Computed values

HSE gives Pb3SnS2Se2 (Cmmm) (at 2 GPa) a calculated band gap of 0.00 eV.
rev-vdW-DF2 gives BaTlSb (Cmc2_1, No. 36) a calculated band gap of 0.79 eV.
HSE predicts that TiTa2Pt (Ama2) has a calculated band gap of 0.00 eV.
HSE predicts that zinc gallium telluride (P-42m, No. 111) has a calculated band gap of 1.39 eV. Experiment gives ZnGa2Te4 (defect chalcopyrite (uncertain)) a band gap of 1.35 eV (298 K).
DD-r²SCANH gives Ca3Ga2O6 (I4/mmm) a calculated band gap of 4.57 eV.
HSE predicts that ScAgTe2 (P-42_1m, No. 113) has a calculated band gap of 1.02 eV.
HSE predicts that rhombohedral barium titanate (at 4 GPa) has a calculated band gap of 3.58 eV. As measured, BaTiO3 (tetragonal perovskite) at ambient pressure has a band gap of 3.2 eV (approximate value).
r²SCAN+SOC predicts that BaB2SnO6 (R-3, No. 148) (-1.5% biaxial strain in the (0001) plane) has a calculated band gap of 4.59 eV.
vdW-DF-cx predicts that ordered RbLaS0.5Se1.5 (P3m1, No. 156) (on the lattice of Cs2La2SSe3) has a calculated band gap of 2.21 eV.
HSE predicts that zirconium disulfide (P2_1/c, No. 14) has a calculated band gap of 1.49 eV. In experiments on ZrS2 (phase not stated), the band gap is 1.7 eV (bulk).
GW (G₀W₀@r²SCAN) gives Sr2SnO4 (P21/m) (at 4 GPa) a calculated band gap of 4.71 eV. In experiments on Sr2SnO4 (Cmce) at ambient pressure, the optical gap is 4.6 eV (roughly, at an unstated temperature, by optical absorption).
HSE predicts that Ta6CSb (R-3, No. 148) has a calculated band gap of 0.00 eV.
r²SCAN+SOC predicts that Ba2GaSi3 (Pmm2, No. 25) has a calculated band gap of 0.00 eV.
DSH gives NbS2H (R3m) a calculated band gap of 2.45 eV.
PBEsol+DMFT predicts that SrRu2S4O2 (C2, No. 5) (-2% biaxial strain in the (001) plane) has a calculated band gap of 0.00 eV.
MS-B86bl predicts that Y3CuAl3Sn2 (P-62m) has a calculated band gap of 0.00 eV.